Crystal & Symmetry & System & Method & Calculated smallest direct gap [eV] & measured \\
\hline
InOBr & Pmmn & +4.5% uniaxial strain along [010], other dimensions held & LDA & 1.815 & - \\
B5P3As2 & R3m & +3% uniaxial strain along [0001], other dimensions held & AM05 & 2.557 & - \\
Ge$_2$Sc$_2$Te$_5$ & P$\bar{3}$m1 & - & HSE06 & 1.114 & - \\
SnCO4 & Cc & +2% biaxial strain in the (001) plane, other dimensions held & HSE06@PBE & 4.189 & - \\
ReSSe & P-1 & +1% biaxial strain in the (001) plane & HSE06@PBE & 1.617 & unstrained ReSSe (alloy, P-1): optical gap 1.39 eV (exciton peak in optical absorption) \\
Zn$_2$SSe & P3m1 & - & PBEsol & 1.376 & - \\
SnSiC$_2$ & P$\bar{4}$m2 & lattice parameters set to GeSiC$_2$ values & r²SCAN0 & 4.111 & - \\
AlN & - & (0001)-plane biaxial strain: +0.75% & GW (G0W0@PBE) & 5.329 & unstrained AlN (wurtzite, P63mc): band gap 6.2 eV (300 K, direct) \\
δ-GaSe & P63mc & +2.4% biaxial strain in the (0001) plane, other dimensions held & r²SCAN+D3(BJ)-ATM & 1.002 & GaSe (P63mc): band gap 3.5 eV (film, 1 layer, 77 K, scanning tunnelling spectroscopy) \\
SnTi$_3$Se$_8$ & P$\bar{4}$ & - & r²SCANh & 1.768 & - \\
Al$_3$NAs$_2$ & I$\bar{4}$m2 & - & HSE06 & 0.883 & - \\
HfZr$_2$TiO$_8$ & P$\bar{4}$2m & (001)-plane biaxial strain: -1.5% & PBEsol & 3.378 & - \\
ZnO & F$\bar{4}$3m & (111)-plane biaxial strain: +1.5% & GW (G0W0@PBE) & 1.571 & unstrained ZnO (zinc blende, F-43m): band gap 3.27 eV \\
Ba2ZrSnO6 & Fm-3m & at 6 GPa & PBEsol & 4.603 & BaZr0.5Sn0.5O3 (alloy, Pm-3m) at ambient pressure: band gap 4.2 eV (UV-vis diffuse reflectance at room temperature) \\
SiGe & C2/c & - & RPBE & 0.914 & - \\
Sn2SSe & Amm2 & on the lattice of Pb2SSe & revPBE & 0.792 & - \\
ZrTiO4 & Cmmm & -1.6% biaxial strain in the (100) plane & HSE06 & 3.861 & unstrained ZrTiO4 (alloy, Pbcn): band gap 3.65 eV (diffuse reflectance at room temperature) \\
MgPbTi2O6 & I4mm & - & PBE & 2.652 & - \\
TaVO$_5$ & P2/m & lattice parameters set to TaNbO$_5$ values & r2SCAN & 0.603 & - \\
CuAu-I ordered InGaAs$_2$ & P$\bar{4}$m2 & - & HSE06 & 0.892 & Ga0.5In0.5As (alloy, F-43m): band gap 0.75 eV \\
Ge9Si & I-4m2 & - & HSE06 & 0.980 & - \\
Ge$_2$InSbTe$_5$ & Cm & lattice parameters set to Ge$_2$BiSbTe$_5$ values & r2SCAN & 0.493 & - \\
In$_3$BN$_4$ & Cmc2$_1$ & - & r²SCAN0 & 2.052 & - \\
SnPbSi6 & R3m & - & PBE0 & 0.602 & - \\
LaSi$_2$NbO$_8$ & I$\bar{4}$m2 & (100)-plane biaxial strain: +1.6% & PBEsol & 2.256 & - \\
Ba$_4$PdO$_6$ & R$\bar{3}$c & +2.4% biaxial strain parallel to (10$\bar{1}$0), zero out-of-plane strain & HSE06@PBE & 2.895 & - \\
WO$_2$F$_2$ & Pmc2$_1$ & (100)-plane biaxial strain: +2% & HSE06@PBE & 4.980 & - \\
SrPbHf$_2$O$_6$ & P4/mmm & - & r2SCAN & 3.737 & - \\
antifluorite Li2Te & Fm-3m & at 1 GPa & GW (G0W0@PBE) & 4.694 & - \\
PbZnTe2 & P63mc & - & AM05 & 0.946 & - \\
SnGeSi$_2$O$_8$ & Pm & (010)-plane biaxial strain: +1% & PBE & 1.903 & - \\
Pb$_2$ZrTiO$_6$ & Amm2 & - & LDA & 2.183 & - \\